First-principles data

Task: estimate the HISS result for the (001) surface plane of pyrite-type FeTe2 (Pa-3) (d_slab = 9.3 Å).
Answer: theoretical bandgap energy 1.9 eV
Experiment gives bulk FeTe2 (marcasite, Pnnm) a band gap of 0.92 eV (polycrystal, thermal gap, from data above 600 K).

Task: estimate the PBEsol result for CsLiTeBr2Cl4 (C2).
Answer: mean interatomic distance between chlorine and its 2 nearest neighbouring atoms 2.533 Å and mean interatomic distance between bromine and its 2 nearest neighbouring atoms 2.746 Å

Q: What does PBEsol give for ScZrTaO6 (P42nm)?
A: The theoretical minimum direct energy gap is 3.429 eV.

Task: estimate the r2SCAN result for a neutral vacant P site (Va_P) (site 1 of 3) in Ga6N2P3As (P3m1) (periodic cell with 36 atoms).
Answer: average outward movement of the atoms coordinating the defect site -0.251 Å and greatest distance moved by any host atom 0.271 Å

Task: estimate the r2SCAN result for the (110) surface of rock-salt SrS (Fm-3m) (4.2 Å film).
Answer: electron affinity χ 1.6 eV

Q: What does mBJ give for an Y dopant on a Zr site (Y_Zr) (site 1 of 2) in ordered Hf0.25Zr0.75O2 (P-4m2) (8.33% Y-doped)?
A: The net magnetic moment of the simulation cell (spin only) is 1 μ_B and the highest spin moment of any atom is 0.091 μ_B.

Task: estimate the r2SCAN+SOC result for La4InTe3 (I4/mmm) (remark: doubtful: it includes the strain energy of another functional's geometry).
Answer: ΔHf -1.6 eV atom⁻¹

Task: estimate the optB88-vdW result for the La-Ag-Cu-Al compound La2Ag3CuAl4 (P-4m2).
Answer: near-Fermi-level density of states (DOS, window half-width ≈ 0.4 eV) 0.649 states/eV per atom

Task: estimate the r2SCAN+SOC result for the (0001) surface plane of Sc-Hf-Al compound Sc4HfAl2 (R-3m) (d_slab = 14.5 Å).
Answer: near-Fermi-level density of states (DOS, window half-width ≈ 0.2 eV) 1.157 states/eV per atom

Q: What does DD-RSH-CAM give for zircon-type YVO4?
A: The theoretical largest Eg near the Fermi energy is 6.296 eV and the theoretical energy of the lowest unoccupied state relative to the highest occupied state is 6.296 eV.
Experiment gives it an optical gap of 3.78 eV (at an unstated temperature, by optical absorption, on a single crystal).

Q: What does SevenNet-l3i5 (machine-learned potential) give for Heusler TiPd2Al (Fm-3m)?
A: The ΔHf is -0.8 eV atom⁻¹.

Task: estimate the PBEsol result for a Se dopant on a Br site (Se_Br) in Cs2NiBrCl5 (I4mm) (1 of 4 replaced) (remark: doubtful).
Answer: energy of substitution 1.8 eV

Task: estimate the BEEF-vdW result for SrNiCuGa (R3m).
Answer: near-Fermi-level density of states (DOS, window half-width ≈ 0.4 eV) 0.557 states/eV per atom

Task: estimate the LDA result for Ti2Ni3CuAl2 (P3m1).
Answer: near-Fermi-level density of states (DOS, window half-width ≈ 0.4 eV) 0.622 states/eV per atom

Q: What does SevenNet-0 (machine-learned potential) give for the chromium titanium hafnium nitride Cr2TiHf2N5 (Imm2)?
A: The modulus of rigidity (Hill average) is 73.27 GPa, the modulus of elasticity (Hill average) is 199.8 GPa, the ν (Hill average) is 0.363, the vL (polycrystal) is 6.035 km s⁻¹, the isotropic aggregate VS is 2.798 km s⁻¹ and the Debye temperature from elastic constants is 431.6 K.

Task: estimate the HSE06 result for the (11-20) surface plane of epsilon-Fe2N-type W2C (d_slab = 10.4 Å) (remark: doubtful: it includes the strain energy of another functional's geometry).
Answer: surface energy per unit area 3.6 J/m^2